{"compound": "rhombohedral La2PTe", "space_group": "R-3m, no. 166", "system": "at the lattice parameters of La2AsTe", "method": "DFT-r2SCAN", "electronic density of states near the Fermi level (within about 0.2 eV) [states/eV per atom]": 0.465, "avg. Fermi velocity v_F [10⁵ m/s]": 4.896, "Drude plasma energy ħω_p averaged over directions [eV]": 3.274, "ω_p (basal plane) [eV]": 3.546, "Drude plasma frequency for light polarized along c [eV]": 2.646, "ρ × λ (directional average) [10⁻¹⁶ Ω m²]": 24.54}
{"compound": "rhombohedral Hf5C", "space_group": "R-3m, no. 166", "method": "r2SCAN+D3(BJ)", "theoretical bandgap [eV]": 0.00}
{"compound": "trigonal Mg2Ga2S3Te2", "space_group": "P-3m1, no. 164", "method": "MACE-MPA-0+D3(BJ) (machine-learned potential)", "average volume per atom [Å³/atom]": 23.8}
{"compound": "rhombohedral MgCN2 (magnesium cyanamide)", "space_group": "R-3m, no. 166", "system": "sheared by +0.75% between the [11-20] and [1-100] axes", "method": "AM05", "strain-induced change in total energy [meV atom⁻¹]": 0.100, "shear stress τ [GPa]": 0.379}
{"compound": "wurtz-stannite Ag2CdSiS4", "system": "+1.2% (010) biaxial strain", "method": "DFT-PBEsol", "remark": "doubtful", "total (electronic + ionic) dielectric constant": 9.8}
{"compound": "hexagonal ScO (scandium monoxide)", "space_group": "P6_3/mmc, no. 194", "method": "DFT-r2SCAN", "remark": "doubtful", "avg. Fermi velocity v_F [10⁵ m/s]": 3.692}
{"compound": "tetragonal Ag3Al", "space_group": "I4/mmm, no. 139", "method": "MS-PBEl", "ΔE_f [eV/atom]": -0.12}
{"compound": "ScTi2B6", "space_group": "P6/mmm", "system": "on the lattice of ScV2B6", "method": "DFT-HSE06", "electronic density of states near the Fermi level (within about 0.2 eV) [states/eV per atom]": 0.141}
{"compound": "α-VIr", "system": "+2.4% uniaxial deformation along [010]", "method": "HSE12s", "electronic density of states near the Fermi level (within about 0.2 eV) [states/eV per atom]": 0.142, "strain-induced change in total energy [meV atom⁻¹]": 9.512, "uniaxial stress (tension positive) [GPa]": 9.248}
{"compound": "tetragonal TiMo", "space_group": "I4/mmm, no. 139", "method": "r2SCAN+SOC", "electronic density of states near the Fermi level (within about 0.2 eV) [states/eV per atom]": 1.269}
{"compound": "monoclinic SnWMoS6", "space_group": "Cm, no. 8", "system": "+2% strain along [010], no Poisson relaxation", "method": "MACE-MPA-0+D3(BJ) (machine-learned potential)", "remark": "without LO-TO splitting", "ω_max(Γ) [cm⁻¹]": 399}
{"compound": "KGaSi", "space_group": "P63/mmc", "method": "PET-MAD-S 1.6+D3(BJ) (machine-learned potential)", "bulk modulus B_0 [GPa]": 38}
{"compound": "BaGeAs2O8", "space_group": "C2/m", "system": "-3% biaxial strain in the (001) plane, other dimensions held", "method": "DFT-r2SCAN", "strain-induced change in total energy [meV atom⁻¹]": 18.72, "average in-plane stress (tensile positive) [GPa]": -7.587}
{"compound": "LaAg3In2", "space_group": "Cmmm", "method": "DFT-HSE06", "ΔE_f [eV/atom]": -0.35}
{"compound": "cubic TiZr2V", "space_group": "F-43m, no. 216", "method": "DFT-PBEsol", "remark": "doubtful", "Drude plasma energy ħω_p averaged over directions [eV]": 5.267, "ρ × λ (directional average) [10⁻¹⁶ Ω m²]": 6.353}
{"compound": "rhombohedral Sb2S2Se", "space_group": "R-3m, no. 166", "system": "pressure: 3 GPa", "method": "HSE06+D3", "theoretical bandgap [eV]": 0.64, "experimental value": "Sb2S2Se (alloy, Pnma): band gap = 1.42 eV (film, optical transmission)"}
{"compound": "tetragonal Sc3Pd2Pt", "space_group": "P4/mmm, no. 123", "method": "DFT-r2SCAN", "average volume per atom [Å³/atom]": 17.8}
{"compound": "tetragonal La2CdAl7", "space_group": "P4mm, no. 99", "method": "DFT-PBEsol", "bulk modulus B_0 [GPa]": 73}
{"compound": "rhombohedral Mn (manganese)", "space_group": "R-3m, no. 166", "system": "pressure: 5 GPa", "method": "DFT-PBEsol", "electronic density of states near the Fermi level (within about 0.2 eV) [states/eV per atom]": 1.358, "avg. Fermi velocity v_F [10⁵ m/s]": 3.005}
{"compound": "Sc3In2Al2N7", "space_group": "R-3m", "system": "-1% biaxial strain in the (0001) plane", "method": "DFT-PBEsol", "lowest zone-center optical phonon frequency (negative if imaginary) [cm⁻¹]": 75.52}
{"compound": "trigonal Ga2AlAs3", "space_group": "P3m1, no. 156", "method": "GLLB-SC", "theoretical bandgap [eV]": 1.20}
{"compound": "tetragonal IrPt3", "space_group": "P4/mmm, no. 123", "method": "DFT (LDA)", "remark": "doubtful", "electronic density of states near the Fermi level (within about 0.2 eV) [states/eV per atom]": 1.506}
{"compound": "cubic MgHfPtPd", "space_group": "F-43m, no. 216", "method": "DFT-r2SCAN", "theoretical bandgap [eV]": 0.00}
{"compound": "tetragonal Li2BeSiSe4", "space_group": "I-4, no. 82", "method": "DFT-PBEsol", "stiffness matrix element C13 [GPa]": 37.93, "stiffness matrix element C33 [GPa]": 53.26, "stiffness matrix element C44 [GPa]": 31.47, "Poisson's ratio (Voigt–Reuss–Hill average)": 0.303, "longitudinal sound velocity v_l (polycrystalline) [km/s]": 4.349, "transverse wave speed c_T in a polycrystalline solid [km/s]": 2.314}